formula	symmetry	system	theory	remark	result	experiment
Dy6AuCd	Pm-3	under 6 GPa pressure	GGA-PBE	-	volume 25 Å³/atom	-
cubic double perovskite Cs2NaBiI6	-	+0.75% (111) biaxial strain	GGA-PBE	doubtful	electron effective mass 0.33 m_e	-
In2SeS	-	sheet	GGA-PBE	doubtful	ionization potential 6.2 eV	-
YInN2	P4/mmm	-	DFT-LDA	without LO-TO splitting	highest zone-center phonon 476 cm-1	-
CoAl2O4	Fd-3m	-	GGA-PBEsol	not the ground state	formation energy -2.4 eV/atom	formation enthalpy = -1947 kJ/mol (298 K)
CsI	P63/mmc	at 1 GPa	PBE+D3	-	elastic constant C11 12.48 GPa; elastic constant C12 11.98 GPa; elastic constant C13 10.56 GPa; elastic constant C33 21.36 GPa; elastic constant C44 8.38 GPa	-
AgInBr2I2	P2/m	-	PBE+D3(BJ)	-	volume 32 Å³/atom	-
PdNiSi2	Pmm2	-	PET-OMat-S (machine-learned potential)	doubtful	volume 13 Å³/atom	-
SrAl2ZrO6	P4/mmm	at 3 GPa	GGA-PBEsol	-	hole mass (harmonic mean over directions) 0.762 m_e	-
Ag2Pd7Sn3	P3m1	on the lattice of Ag2Cu7Sn3	GGA-PBEsol	-	density of states within about 0.4 eV of the Fermi level 0.367 states/eV per atom	-
AgAlTe2	Amm2	under 0.5 GPa pressure	PBE+D3(BJ)	-	lattice constant a 3.899 Å; lattice constant b 3.883 Å; lattice constant c 13.57 Å; density 6.304 g/cm³; mean distance to the nearest neighbour 2.764 Å; shortest distance from Ag to its first shell of neighbours 2.815 Å	-
zincblende BeO	-	-	r²SCAN+D4	-	shear modulus (Hill average) 166.6 GPa; Young's modulus (Hill average) 400.3 GPa; elastic constant C11 360.9 GPa; elastic constant C12 154.6 GPa; elastic constant C44 229.8 GPa	BeO (P63mc): shear modulus = 161.8 GPa (polycrystal, 298 K), Young's modulus = 380 GPa (ceramic, 298 K)
A15 Nb3Al	Pm-3n	+1% biaxial strain in the (110) plane	PET-OMat-S (machine-learned potential)	-	volume 18 Å³/atom	-
Sc4AlN5	R-3m	[11-20]–[0001] shear strain: +1.8%	MACE-MPA-0 (machine-learned potential)	-	energy relative to the unstrained cell 1.555 meV/atom; shear stress 2.540 GPa	-
SiGe	P3m1	-1% uniaxial strain along [0001]	GFN1-xTB (tight binding)	-	volume 23 Å³/atom	-
In3Ga2AlN6	Cm	-	GFN1-xTB (tight binding)	-	shear modulus (Hill average) 36.61 GPa; Young's modulus (Hill average) 96.22 GPa; Poisson's ratio (Hill average) 0.314; Vickers hardness (empirical estimate) 5.528 GPa; longitudinal speed of sound in a polycrystal 4.935 km/s; transverse speed of sound in a polycrystal 2.570 km/s	-
Cs4SeS4	P-43m	+1.5% (111) biaxial strain	PET-MAD-S 1.6 (machine-learned potential)	-	energy relative to the unstrained cell 1.121 meV/atom; mean in-plane stress, positive in tension 0.328 GPa	-
AuBiS2	P-6m2	-	HSE	-	calculated band gap 1.4 eV	-
NbWCo4	F-43m	-3% [001] uniaxial strain	GGA-PBEsol	-	calculated band gap 0.0 eV	-
SrCaCd4Sb4	P-3m1	+0.5% (0001) biaxial strain	WC	-	density of states at the Fermi level 0.017 states/eV per atom	-
Nd2NiO4	I4/mmm	under 9 GPa pressure	rigid-ion Morse (force field)	not the ground state	volume 13 Å³/atom	Nd2NiO4 (I4/mmm) at ambient pressure: volume = 12.96 Å³/atom (diffraction)
NaCl-type GdN	-	under 4 GPa pressure	r²SCAN	-	magnetic moment 3.5 μB/atom	GdN (Fm-3m) at ambient pressure: saturation moment per atom = 3.3 μB (0 K)
NbZr2Al3N6	P3m1	-	MACE-MPA-0 (machine-learned potential)	-	shear modulus (Hill average) 107.2 GPa; Young's modulus (Hill average) 277.7 GPa; elastic constant C11 349.5 GPa; elastic constant C12 172.9 GPa; elastic constant C13 141.0 GPa; elastic constant C33 434.3 GPa	-
CdZnS2	P-4m2	-	GGA-PBEsol	-	calculated band gap 1.4 eV	-
Bi5SbTe9	-	two-dimensional crystal	r²SCAN+rVV10	-	ionization potential 5.4 eV	-
GeSi3	R3m	+1.2% (0001) biaxial strain	GFN1-xTB (tight binding)	-	lowest optical phonon at the zone centre (negative if imaginary) 79.74 cm⁻¹	-
MoCrSb4	P2	(010) in-plane biaxial strain of -3%, no out-of-plane cell relaxation	GGA-PBE	-	mean distance to the nearest neighbour 2.658 Å; shortest distance from Cr to its first shell of neighbours 2.651 Å; longest distance from Cr to its first shell of neighbours 2.662 Å	-
chalcopyrite ZnGeP2	-	+1% [001] uniaxial strain	PET-OMat-S (machine-learned potential)	-	volume 21 Å³/atom	unstrained ZnGeP2 (I-42d): volume = 20.05 Å³/atom (diffraction)
Cs3SbAsCl9	P3m1	-	PBE+D3(BJ)	-	hole mass (harmonic mean over directions) 1.239 m_e	-
SnSiO4	F-43m	under 1.5 GPa pressure	GGA-PBEsol	doubtful	hole mass (harmonic mean over directions) 2.517 m_e	-
orthorhombic tridymite (SiO2)	C2221	-0.8% [100] uniaxial strain	GGA-PBE	without LO-TO splitting	highest zone-center phonon 1215 cm-1	unstrained SiO2 (rutile (stishovite), P42/mnm): highest zone-centre phonon = 967 cm⁻¹ (Raman scattering)
MoWO6	P4/mmm	-	PET-OMat-S (machine-learned potential)	-	elastic constant C44 67.51 GPa; Poisson's ratio (Hill average) 0.252; longitudinal speed of sound in a polycrystal 8.171 km/s; transverse speed of sound in a polycrystal 4.703 km/s; elastic Debye temperature 643.3 K	-